{"formula": "Ga3AgAs2Se2", "sg": "P-4m2", "xc": "Boltzmann equation in r²SCAN", "ratio of coherence conductivity κc to total lattice thermal conductivity κL at room temperature (BTE with the r2SCAN functional) [%]": 4.85, "ratio of largest to smallest principal lattice thermal conductivity at room temperature from the phonon Boltzmann equation at the r²SCAN level": 3.27, "κ_lat along the lowest-conductivity axis (T = 300 K, BTE, r²SCAN) [W m-1 K-1]": 0.95, "mean ratio of phonon line width to phonon frequency at room temperature (DFT-BTE, r2SCAN) [%]": 2.95, "BTE-calculated mean phonon thermal conductivity κph at room temperature using the r²SCAN functional [W m-1 K-1]": 2.38}
{"formula": "Pd2B", "sg": "Pnnm", "xc": "DFT-r2SCAN", "ρ(300 K) for 8 nm × 8 nm wire (r2SCAN, SOC-corrected where applicable) [micro-ohm cm]": 18.0, "electron transport relaxation time τtr at room temperature (Drude model, r2SCAN, incl. any SOC correction) [fs]": 12.8, "phonon-limited resistivity at 77 K from the Ziman formula (r2SCAN, including any spin-orbit correction) [micro-ohm cm]": 2.11, "r2SCAN plasma energy including any spin-orbit correction [eV]": 5.84, "phonon-limited TCR at room temperature (r2SCAN, including any SOC correction) [% per K]": 0.369, "ρ_max/ρ_min over directions (r2SCAN, SOC-corrected where applicable)": 2.96}
{"formula": "Ti8O13", "sg": "R-3", "xc": "r²SCANh, of the electrons alone, at long wavelengths", "birefringence magnitude": 0.081, "n": 3.756}
{"formula": "V3Sr2O9", "sg": "Cc", "xc": "HSE06, on the structure from r²SCAN+U, of the electrons alone, at long wavelengths", "birefringence magnitude": 0.043, "n": 1.964}
{"formula": "(100) GaY3N surface", "sg": "Pm-3m", "xc": "DFT-r2SCAN", "specific surface energy [J/m2]": 1.14}
{"formula": "(221) silver orthosilicate surface", "sg": "P4_2/n", "xc": "DFT-PBEsol", "specific surface energy [J/m2]": 0.55}
{"formula": "Pd2CaAs", "sg": "Pnma", "xc": "DFT-r2SCAN", "formation energy [eV/atom]": -0.87}
{"formula": "BaYCuS3", "sg": "Cmcm", "xc": "an optimally tuned hybrid with spin-orbit coupling", "computed energy gap [eV]": 2.63}
{"formula": "Ag3Mg", "sg": "I4/mmm", "observed": "Ag3Mg (Pm-3m): volume 17.34 Å³/atom (diffraction)", "xc": "DFT-r2SCAN", "mean atomic volume [Å³/atom]": 17.4}
{"formula": "Sr2SF2", "sg": "P-3m1", "xc": "DFT-r2SCAN", "lattice thermal conductivity κa at room temperature from r2SCAN BTE calculations [W m-1 K-1]": 5.48, "lattice thermal cond. κ_latt ∥ b (T = 300 K, r2SCAN, Boltzmann eq.) [W m-1 K-1]": 5.48, "c-axis phonon thermal conductivity κph at room temperature (Boltzmann transport equation, r²SCAN meta-GGA) [W m-1 K-1]": 6.19, "phonon mean-free-path at a normalised accumulated thermal conductivity of 0.5 at room temperature (Peierls–Boltzmann equation, r²SCAN) [nm]": 24.1, "direction-averaged phonon thermal conductivity of the isotopically pure crystal at room temperature from the Boltzmann transport equation with r2SCAN [W m-1 K-1]": 5.74, "r2SCAN BTE 4ph share of heat-carrying phonon scattering at room temperature [%]": 7.1}
{"formula": "SrVS3", "sg": "Cmc21", "case": "(110) surface", "xc": "DFT-r2SCAN", "remark": "perhaps lowered by a distortion", "specific surface energy [J/m2]": 0.31}
{"formula": "(100) Zn2Cu10Ca surface", "sg": "Fmmm", "xc": "DFT-r2SCAN", "specific surface energy [J/m2]": 1.40}
{"formula": "TiZr2C3", "sg": "P-3m1", "xc": "r²SCAN, for the best-conducting or the mean polarisation", "remark": "above a zero of ε1 at 0.89 eV that is too damped to count", "lowest plasmon energy for the electric field along the most conductive direction or averaged over directions [eV]": 16.79}
{"formula": "CaNiC2O6", "sg": "R-3", "case": "gap: G0W0, wavelength: 193, period: 100, width: 30, height: 150", "xc": "Meep, on r²SCAN+U with the gap of VASP's G₀W₀@r²SCAN", "WGP extinction ratio at 193 nm [dB]": 4.9, "WGP transmittance at 193 nm [%]": 71}
{"formula": "Cu3Co3Te2O12", "sg": "R-3", "xc": "r²SCAN+U", "computed energy gap [eV]": 1.53}
{"formula": "ordered Sn0.75Ge0.25Te", "sg": "R3m", "xc": "r²SCAN+rVV10", "crystal density [g/cc]": 6.25, "E_hull (compound itself excluded from the hull) [meV per atom]": 19, "crystal binding energy relative to isolated atoms [eV/atom]": 3.27}
{"formula": "Sn2HgBeAs4", "sg": "I-42m", "xc": "Boltzmann equation in r²SCAN+rVV10", "ratio of coherence conductivity κc to total lattice thermal conductivity κL at room temperature (BTE with the r2SCAN functional) [%]": 1.10, "ratio of largest to smallest principal lattice thermal conductivity at room temperature from the phonon Boltzmann equation at the r²SCAN level": 1.43, "κ_lat along the lowest-conductivity axis (T = 300 K, BTE, r²SCAN) [W m-1 K-1]": 4.68, "mean ratio of phonon line width to phonon frequency at room temperature (DFT-BTE, r2SCAN) [%]": 1.07, "isotropically averaged lattice contribution to the thermal conductivity at room temperature (vdW-corrected r2SCAN) [W m-1 K-1]": 6}
{"formula": "Sn2ZnCdCu4S8", "sg": "P-42m", "xc": "r²SCAN's bands fitted to HSE06's (with spin-orbit coupling)", "electronic band gap used (HSE06 hybrid functional, spin-orbit effects included) [eV]": 1.13}
{"formula": "InZn2AgS4", "sg": "I-42m", "xc": "r²SCAN's bands fitted to HSE06's (with spin-orbit coupling)", "electronic band gap used (HSE06 hybrid functional, spin-orbit effects included) [eV]": 2.17}
{"formula": "hafnium monosulfide", "sg": "P4/nmm", "xc": "r²SCAN, with independent particles", "k (film, λ = 365 nm)": 2.09, "n_film(365 nm)": 2.36}
{"formula": "TiGeTe4", "sg": "Cmc2_1", "case": "temperature: 300", "xc": "HSE06+D3", "κL along c at room temperature (HSE06, phonon BTE) [W m-1 K-1]": 3.30}
{"formula": "GaSc2P", "sg": "Cmcm", "case": "temperature: 300, mass of: Ga, mass: 38.0", "xc": "Boltzmann equation in the hybrid HSE06, with Ga's mass set to 38", "remark": "without scattering by electrons; metallic, and in good metals electrons carry most of the heat; the lattice part leaves out scattering by electrons, so may be too high", "BTE-calculated LTC along the b axis at room temperature using the HSE06 hybrid functional with one element assigned a different mass [W m-1 K-1]": 6.69, "κph parallel to c at room temperature from the Peierls–Boltzmann equation at the HSE06 level, with one element assigned a different mass [W m-1 K-1]": 19.45}
{"formula": "ordered ZnTe0.8Se0.2", "sg": "I-4", "xc": "DFT-r2SCAN", "formation energy [eV/atom]": -0.62}
{"formula": "ordered MoTe0.5Se1.5", "sg": "Pbcm", "observed": "MoTe0.5Se1.5 (alloy, P63/mmc): optical gap 1.42 eV (1 layer, photoluminescence peak)", "xc": "DFT-HSE06", "computed smallest direct band-gap energy Eg,dir [eV]": 1.45}